Simulation summary

compound; space group; case; method; remark; result; expt.
RbInTeSe; Ima2, orthorhombic; -; HSE06; -; "theoretical least direct gap 2.61 eV; theoretical band gap with spin-orbit coupling 2.18 eV"; -
Ti2Os4AlSb; P4/mmm, tetragonal; -; r2SCAN; -; energy of formation -0.5 eV/atom; -
WCd7As16 (011); I222, orthorhombic; -; r2SCAN+rVV10; -; surface energy 0.6 J/m2; -
V2GeSiAs2; P-4m2, tetragonal; -; revTPSS; -; net moment 0.0 μB/atom; -
Mn6SnO8; Fm-3m; -; r2SCAN; -; volume 12 Å³/atom; -
Ti14W4B4C17; R-3m; -; r2SCAN; -; "density 7.11 g/cm³; energy above competing phases 56 meV/atom; cohesive energy 7.23 eV/atom; states at Fermi level 0.11 per eV per atom"; -
BaTiSe3; Cmc2_1, orthorhombic; -; r2SCAN; -; net moment 0.0 μB/atom; -
FePt4Cd; P4/mmm, tetragonal; elements: metals; r2SCAN; -; energy of the cheapest swap of two unlike atoms 0.12 eV; -
monoclinic Cu2SiS3; -; -; HSE06; -; "theoretical least direct gap 2.52 eV; density 3.90 g/cm³; energy above competing phases -28 meV/atom"; band gap = 2.56 eV (powder), density = 3.63 g/cm³ (low-temperature)
ordered CdTe0.25S0.75; R3m, rhombohedral; -; HSE06 with spin-orbit coupling; -; theoretical band gap 0.4 eV; -
Li2Ta7C6N2; C2/m; -; r2SCAN; -; net moment 0.0 μB/atom; -
Y2PtSn6; Cmmm, orthorhombic; -; r2SCAN; -; "shear modulus 40 GPa; Young's modulus 101 GPa"; -
Li7Ni8CuBi8; Fm-3m, cubic; -; r2SCAN+rVV10; -; net moment 0.0 μB/atom; -
CaMgSe2; R-3m, rhombohedral; -; r2SCAN; -; energy of formation -1.9 eV/atom; -
Y2MgHfTe6; P-31m, trigonal; -; r2SCAN+rVV10; -; bulk modulus 32 GPa; -
Ag2ZnSnS4; I-4; -; r2SCAN+rVV10; -; theoretical band gap 0.9 eV; -
Y6Ni23; R3m; -; r2SCAN; the magnetic order is undecided; net moment 0.2 μB/atom; -
CdSc22TcSe24S24; P1, triclinic; -; r2SCAN; the magnetic order is undecided; "largest atomic moment 1.95 μB; magnetisation 0.02 T; lead of parallel spins over the best other order 0.0 meV per magnetic atom"; -
CsAlWSi2N5; P1, triclinic; -; r2SCAN+rVV10; -; energy of formation -1.1 eV/atom; -
ordered Mg0.5Cd0.5O; Pna2_1, orthorhombic; -; r2SCAN; -; energy of formation -2.0 eV/atom; -
Ba2ThN2; R-3m, rhombohedral; -; r2SCAN+U; -; "shear modulus 14 GPa; Young's modulus 39 GPa"; -
ScRhSi; Pnma, orthorhombic; -; r2SCAN; -; energy of formation -1.2 eV/atom; -
LaRhPdSi2; I-4m2; (001) surface; r2SCAN; -; surface energy 1.4 J/m2; -
Sc3InHfN5 (0001); R3m, rhombohedral; -; r2SCAN; -; surface energy 1.5 J/m2; -